First-principles data

Calculations on VZr₂F₁₁ [Ibam] with PBE+U yield a formation enthalpy of -3.76 eV per atom.
With r2SCAN meta-GGA, we obtain for Hf₅ZrN₆ [P-6m2] a unit cell dimension a of 3.142 Å, a c of 16.28 Å, a mass density of 12.73 g/cm³, an average nearest-neighbor distance ⟨dNN⟩ of 2.260 Å, a shortest bond length from N to its first coordination sphere of 2.251 Å and a maximum distance from N to its first-shell neighbors of 2.290 Å.
With PBE0@PBE, we obtain for K₃TaO₈ [I-42m] (-1.6% (001) biaxial strain) a computed bandgap energy of 6.31 eV.
With GGA-PBE, we obtain for Fe2CoPt2Ru3 [Pmm2] (on the lattice of Fe2CoPt2Ni3) a net magnetic moment μ of 0.65 Bohr magnetons per atom.
With CHGNet 0.3.0 (machine-learned potential), we obtain for BaCaTi₂O₆ [P4/mmm] ([110], [001] shear strain component = +3.6%) an E_strain of 3.241 meV/atom and a shear stress of 2.463 GPa.
With PET-OMAD-S+D3(BJ) (machine-learned potential), we obtain for In₅P₃As₂ [Imm2] an incompressibility of 65 GPa.
Calculations on WMoSe₄ [Pmma] with GFN1-xTB (tight binding) (remark: doubtful: it relaxed to a cell whose proportions differ from the given one's by over 8%) yield a direction-averaged hole mass mh (harmonic mean) of 1.172 mₑ.
Calculations on Fe₃NiB₂ [Cmcm] with GGA-PBEsol yield a volume per atom of 8.6 A^3/atom.
Experimentally, InTe (Fm-3m) has a volume of 29.22 Å³/atom (diffraction). Calculations on indium monotelluride [R3m] with DFT-LDA yield a volume per atom of 33.2 A^3/atom.
With GGA-PBE, we obtain for MgSnSb₂ [R3m] a formation enthalpy of -0.10 eV per atom.
With GFN1-xTB (tight binding), we obtain for In₃GaPAs₃ [R3m] (-3% [11-20] uniaxial strain) a volume per atom of 25.9 A^3/atom.
With HSE06@PBE, we obtain for CdSnS₂ [P3m1] a computed min. direct gap of 1.768 eV.
In experiments on TiO2 (P42/mnm), the band gap is 3.0 eV (rutile, bulk). Calculations on rutile TiO2 [P42/mnm] with TPSS yield a computed bandgap energy of 2.07 eV.
With GGA-PBE, we obtain for Cs₂CuAsBr₆ [Fm-3m] (remark: doubtful: the gap is so narrow that the bands may be inverted) a direction-averaged hole mass mh (harmonic mean) of 0.398 mₑ.
In the lab, unstrained InSb (F-43m) shows a volume of 34.12 Å³/atom (diffraction). With r2SCAN meta-GGA, we obtain for indium antimonide-I (-0.5% [111] uniaxial strain) a volume per atom of 35.1 A^3/atom.
With PET-OMAD-S (machine-learned potential), we obtain for B₂Al₂Sb₃As [R3m] an incompressibility of 68 GPa.